DFT results

[rev-vdW-DF2] B2 ScPt: volume per atom = 17.6 Å3/atom; vs lab value: volume 17.48 Å³/atom (diffraction)
[BEEF-vdW] V6O13 [C2/m]: volume per atom = 11.8 Å3/atom; vs lab value: volume 11.49 Å³/atom (diffraction)
[B3LYP] La2Zr2O7 [Fd-3m]: volume per atom = 14.7 Å3/atom; vs lab value: volume 14.26 Å³/atom (diffraction)
[LDA] Ba2GaSe4 [P2_1/c]: volume per atom = 28.6 Å3/atom
[revPBE+D3] wurtzite-stannite Li2CdGeS4: volume per atom = 20.3 Å3/atom; vs lab value: volume 21.10 Å³/atom (296 K, diffraction)
[r2SCAN] monoclinic Ga2O3: volume per atom = 10.5 Å3/atom; vs lab value: volume 10.44 Å³/atom (273 K, diffraction)
[revPBE+D3] rock-salt CaSe [Fm-3m]: volume per atom = 25.0 Å3/atom
[r2SCAN] β-Bi2Mo2O9: volume per atom = 14.8 Å3/atom; vs lab value: volume 14.81 Å³/atom (diffraction)
[BLYP] Heusler Mn2VAl [Fm-3m]: volume per atom = 12.6 Å3/atom
[HSE06+D3] B2 ZrRu [Pm-3m]: volume per atom = 16.5 Å3/atom; vs lab value: volume 17.21 Å³/atom (diffraction)
[r2SCAN] AlVTe2O8 [P21/c]: volume per atom = 13.1 Å3/atom; vs lab value: volume 13.05 Å³/atom (298 K, diffraction)
[vdW-DF3-opt2] Cs2HgSn3S8 [P2_12_12_1]: volume per atom = 29.9 Å3/atom; vs lab value: volume 30.25 Å³/atom (293 K, diffraction)